First-principles data

PtTe [R-3m, #166] / DFT (r2SCAN) / average volume per atom 24.6 Å³ per atom; vs experiment: volume 22.65 Å³/atom (diffraction)
Cu<sub>5</sub>Zn<sub>2</sub>Ga [I4/mmm, #139] / DFT (r2SCAN) / average volume per atom 12.3 Å³ per atom
Hg<sub>3</sub>Cl<sub>2</sub> [I4/mmm, #139] / r²SCAN+rVV10 / average volume per atom 31.7 Å³ per atom
MgNiB [Pnma, #62] / DFT (r2SCAN) / average volume per atom 11.6 Å³ per atom
NaTl<sub>3</sub> [P6/mmm, #191] / DFT (r2SCAN) / average volume per atom 29.5 Å³ per atom
ThOsP [I4<sub>1</sub>md, #109] / DFT (r2SCAN) / average volume per atom 20.1 Å³ per atom
LiSbS<sub>2</sub> [P2<sub>1</sub>/m, #11] / DFT (r2SCAN) / average volume per atom 23.6 Å³ per atom
wurtzite AlSb [P6<sub>3</sub>mc, #186] / hybrid DFT (HSE06) / average volume per atom 29.4 Å³ per atom; vs experiment: AlSb (F-43m): volume 28.86 Å³/atom (diffraction)
KCaAs [P4/nmm, #129] / r²SCAN+rVV10 / average volume per atom 32.8 Å³ per atom
Sb<sub>8</sub>Te<sub>3</sub> [R-3m, #166] / r²SCAN+rVV10 / average volume per atom 31.6 Å³ per atom
PdCuAuZn [Pmmm, #47] / DFT-PBEsol / average volume per atom 14.0 Å³ per atom
PtB [P-3m1, #164] / DFT-PBEsol / average volume per atom 11.4 Å³ per atom; vs experiment: PtB (P63/mmc): volume 9.91 Å³/atom (diffraction)
Ag<sub>4</sub>TeS<sub>7</sub> [Pm, #6] / DFT (r2SCAN) / average volume per atom 21.3 Å³ per atom
InGeTe3 [R-3] / HSE06+D3 / average volume per atom 29.5 Å³ per atom
Y<sub>2</sub>(CO<sub>3</sub>)<sub>2</sub>(SO<sub>4</sub>) [C2/c, #15] / DFT (r2SCAN) / average volume per atom 11.9 Å³ per atom
LaMg<sub>2</sub>I<sub>7</sub> [C2/m, #12] / r²SCAN+rVV10 / average volume per atom 36.7 Å³ per atom